Simulation summary

HSE03 gives rhombohedral CdSiF6 in R-3, no. 148 a calculated smallest direct gap of 7.319 eV, a hole mass (harmonic mean over directions) of 3.264 m_e, a shear modulus (Hill average) of 20.54 GPa, a Young's modulus (Hill average) of 45.23 GPa, an elastic constant C11 of 41.65 GPa and an elastic constant C12 of -8.77 GPa. HSE06 hybrid DFT gives trigonal InGaAlP3 in P3m1, no. 156 ((0001) biaxial strain, ε = +1.5%) a calculated smallest direct gap of 1.854 eV. mTASK gives trigonal InGaBP3 in P3m1, no. 156 (+1% biaxial (0001) strain at constant perpendicular cell length) a calculated smallest direct gap of 0.844 eV. HSE06 hybrid DFT predicts that orthorhombic AgC2N3 in Pnma, no. 62 has a calculated smallest direct gap of 5.108 eV. HSE06 hybrid DFT gives orthorhombic Cd3ZnO4 in Cmmm, no. 65 a calculated smallest direct gap of 0.888 eV. As measured, Cd3ZnO4 (alloy, Fm-3m) has an optical gap of 2.8 eV. TASK gives orthorhombic Cd2Zn3Se4Te in Imm2, no. 44 (lattice fixed to that of Mg2Zn3Se4Te) a calculated smallest direct gap of 2.024 eV. r2SCAN50 gives tetragonal Cu2CdTiS4 in I-42m, no. 121 (-0.5% [100] uniaxial strain) a calculated smallest direct gap of 4.821 eV. HISS gives tetragonal In3Ga2AlP6 in P-4m2, no. 115 a calculated smallest direct gap of 2.438 eV. DFT (PBEsol) predicts that monoclinic Ag2PbCl4 in C2/m, no. 12 (lattice fixed to that of Ag2PbBr4) has a calculated smallest direct gap of 2.597 eV. HISS gives layered perovskite Sr2Nb2O7 in Cmc21, no. 36 a calculated smallest direct gap of 5.028 eV. Measurements on it find a band gap of 3.9 eV (layered perovskite). WC predicts that monoclinic Sr2SiF8 in C2/m, no. 12 has a calculated smallest direct gap of 6.795 eV. HSEsol predicts that 2H-CuAlO2 in P63/mmc, no. 194 ((10-10) biaxial strain, ε = +0.8%) has a calculated smallest direct gap of 3.866 eV, an energy relative to the unstrained cell of 1.994 meV/atom and a mean in-plane stress, positive in tension of 4.033 GPa. HSE06 hybrid DFT gives orthorhombic Sr2OI2 in Ibam, no. 72 a calculated smallest direct gap of 4.436 eV. HSE06 hybrid DFT gives MgGeTeO6 in P312 a calculated smallest direct gap of 4.798 eV. DD-RSH-CAM predicts that cadmoselite (CdSe) ((11-20) biaxial strain, ε = -1.5%) has a calculated smallest direct gap of 1.728 eV. In experiments on unstrained CdSe (hexagonal, P63mc), the band gap is 1.74 eV. OFR2 predicts that cubic Ba2AsTaO6 in Fm-3m, no. 225 has a calculated smallest direct gap of 2.253 eV. HSE12s predicts that monoclinic Cl in P21/c, no. 14 (external pressure of 1.5 GPa) has a calculated smallest direct gap of 3.817 eV. HSE06 hybrid DFT predicts that tetragonal Ba4CaTe5 in I4/mmm, no. 139 (lattice fixed to that of Sr4CaTe5) has a calculated smallest direct gap of 1.912 eV. DSH gives tetragonal Au2BrI in P-421m, no. 113 (external pressure of 1 GPa) a calculated smallest direct gap of 2.887 eV. HSE06 hybrid DFT predicts that trigonal MgHgBe2Te4 in P3m1, no. 156 (lattice fixed to that of CdHgBe2Te4) has a calculated smallest direct gap of 1.551 eV. PBEsol0 gives KTaO3 in Pm-3m (-2.4% uniaxial strain along [001]) a calculated smallest direct gap of 4.869 eV. Experimentally, unstrained KTaO3 (Pm-3m) has a smallest direct gap of 4.15 eV (295 K, spectroscopic ellipsometry). CAM-B3LYP predicts that tetragonal K2Li2SSe in P4mm, no. 99 has a calculated smallest direct gap of 6.642 eV. HSE06 hybrid DFT gives orthorhombic ZnInNO in Pmc21, no. 26 a calculated smallest direct gap of 1.345 eV. HSEsol predicts that TeS2 in R-3m has a calculated smallest direct gap of 1.037 eV.